Computed values

* Li4CaSn4Te7 (P2_1/m, #11): r2SCAN+rVV10 with independent particles and HSE06's gap electronic contribution to the relative permittivity at the independent-particle level 18.00, polarization anisotropy of the absorption onset 0.21 eV, photovoltaic efficiency limit for an absorber thickness of 30 nm 15.4 %, absorption coefficient at 589 nm 62.36 per μm
* 1T-Lu2CCl2: r2SCAN+D4 with independent particles and r2SCAN+D4's gap electronic contribution to the relative permittivity at the independent-particle level 7.13, polarization anisotropy of the absorption onset 0.39 eV
* SrSnS2 (Pm): r2SCAN with independent particles and vdW-DF3-opt2's gap electronic contribution to the relative permittivity at the independent-particle level 11.76, polarization anisotropy of the absorption onset 0.64 eV
* AgI3 (C2, #5): r2SCAN+rVV10 with independent particles and HSE06's gap electronic contribution to the relative permittivity at the independent-particle level 8.78, polarization anisotropy of the absorption onset 0.54 eV, photovoltaic efficiency limit for an absorber thickness of 500 nm 29.9 %
* TeI3Br (Immm): r2SCAN with independent particles and optB86b-vdW's gap electronic contribution to the relative permittivity at the independent-particle level 17.99, polarization anisotropy of the absorption onset 0.37 eV
* Na5As2H (Amm2, #38): r2SCAN with independent particles and r2SCAN's gap electronic contribution to the relative permittivity at the independent-particle level 6.06, polarization anisotropy of the absorption onset 0.34 eV
* SrTiCl6 (P4_2/m, #84): r2SCAN+rVV10 with independent particles and HSE06's gap electronic contribution to the relative permittivity at the independent-particle level 3.71, Abbe number Vd 13.3, polarization anisotropy of the absorption onset 0.06 eV, photovoltaic efficiency limit for an absorber thickness of 500 nm 1.3 %, absorption coefficient at 589 nm 0.00 per μm
* GaS (R-3m): r2SCAN with independent particles and vdW-DF-cx's gap electronic contribution to the relative permittivity at the independent-particle level 7.24, polarization anisotropy of the absorption onset 1.09 eV [measured: GaS (P63/mmc): electronic permittivity = 7.2 (in the basal plane, at 295 K, by far-infrared transmission, on a single crystal)]
* Ba3SnO3Te (P6_3mc, #186): r2SCAN with independent particles and HSE06's gap electronic contribution to the relative permittivity at the independent-particle level 4.76, polarization anisotropy of the absorption onset 0.03 eV, photovoltaic efficiency limit for an absorber thickness of 500 nm 6.1 %, absorption coefficient at 589 nm 0.00 per μm
* TiNb2O7 (Cm): r2SCAN with independent particles and HSE06's gap electronic contribution to the relative permittivity at the independent-particle level 4.82, Abbe number Vd 20.1, polarization anisotropy of the absorption onset 0.34 eV, absorption coefficient at 589 nm 0.00 per μm
* K2SiP2 (Ibam, #72): r2SCAN+rVV10 with independent particles and HSE06's gap electronic contribution to the relative permittivity at the independent-particle level 5.44, polarization anisotropy of the absorption onset 0.33 eV, photovoltaic efficiency limit for an absorber thickness of 500 nm 7.7 %, absorption coefficient at 589 nm 0.00 per μm
* LaOBr2 (C2/m): r2SCAN+rVV10 with independent particles and HSE06's gap electronic contribution to the relative permittivity at the independent-particle level 4.53, Abbe number Vd 15.7, photovoltaic efficiency limit for an absorber thickness of 500 nm 1.5 %, absorption coefficient at 589 nm 0.00 per μm
* LiCuZrS3 (Cmc21), gap: HSE06, wavelength: 589, thickness: 500: r2SCAN+rVV10 with independent particles and HSE06's gap electronic contribution to the relative permittivity at the independent-particle level 8.04
* Sr5Hg7Ti12O36 (Immm, #71): r2SCAN with independent particles and HSE06's gap electronic contribution to the relative permittivity at the independent-particle level 5.99, Abbe number Vd 12.9, polarization anisotropy of the absorption onset 0.22 eV, photovoltaic efficiency limit for an absorber thickness of 500 nm 2.7 %, absorption coefficient at 589 nm 0.00 per μm
* LiRaP (P4/nmm, #129): r2SCAN+rVV10 with independent particles and HSE06's gap electronic contribution to the relative permittivity at the independent-particle level 8.57, polarization anisotropy of the absorption onset 0.57 eV, absorption coefficient at 589 nm 4.88 per μm
* niobium oxydibromide (NbOBr2) (P-1, #2), gap: HSE06, wavelength: 589, thickness: 500: r2SCAN with independent particles and HSE06's gap electronic contribution to the relative permittivity at the independent-particle level 5.73